Simulation summary

* SnKH [#40]: HSE calculated energy band gap 0.95 eV
* CrB-type tantalum monoboride, -0.75% strain applied along the [001] axis: mTASK calculated energy band gap 0.00 eV [lab value: unstrained TaB (Cmcm): band gap 0 eV (a metal, no gap)]
* cubic Hf3N4 [I-43d], -1.5% uniaxial strain along [110]: r²SCAN softest optical mode frequency at q = 0 (negative if unstable) 92.23 cm^-1, mean high-frequency relative permittivity 10.10, polarization-averaged long-wavelength refractive index 3.179
* ZnAuSc2Si2 [#187]: HSE (remark: doubtful: it relaxed to a cell whose proportions differ from the given one's by over 8%) softest optical mode frequency at q = 0 (negative if unstable) -69.29 cm^-1
* Rb2LiAlF6 [Fm-3m]: N12 calculated minimum direct band gap 8.147 eV
* Al2Ga2TeSSe4 [Pm]: r2SCAN+D3(BJ) ρ_calc 4.768 g/cm^3, avg. NN distance rNN 2.422 Å, unit-cell edge length a 6.518 Å, lattice constant b 3.779 Å, unit-cell parameter c 9.715 Å, angle between the a and c axes of the conventional cell 103.2 °
* Sn2MoSc3N2 [#156]: MACE-MPA-0 (machine-learned potential) volume per atom 16.5 Å3/atom
* CaGeN [P4/nmm]: WC softest optical mode frequency at q = 0 (negative if unstable) 117.4 cm^-1
* SnSi5 [Imm2]: GFN1-xTB (tight binding) (remark: without LO-TO splitting) maximum zone-center phonon frequency (no LO-TO splitting) 478 cm^-1
* CsBr [P63/mmc], started as P63/mmc: WC calculated energy band gap 3.97 eV [lab value: CsBr (Pm-3m): band gap 7.3 eV]
* Ca2Cs2SbAs [#99]: LDA volume per atom 37.1 Å3/atom
* ZnY2Sb [#38]: GGA-PBEsol (remark: without LO-TO splitting) maximum zone-center phonon frequency (no LO-TO splitting) 185 cm^-1